Calculated properties

Formula  Case  experiment  Theory  Electron affinity [eV]
monoclinic InSe  two-dimensional structure, 2 layers  InSe (layered, R3m): electron affinity = 4.45 eV (few layers)  PBEsol+D3  4.1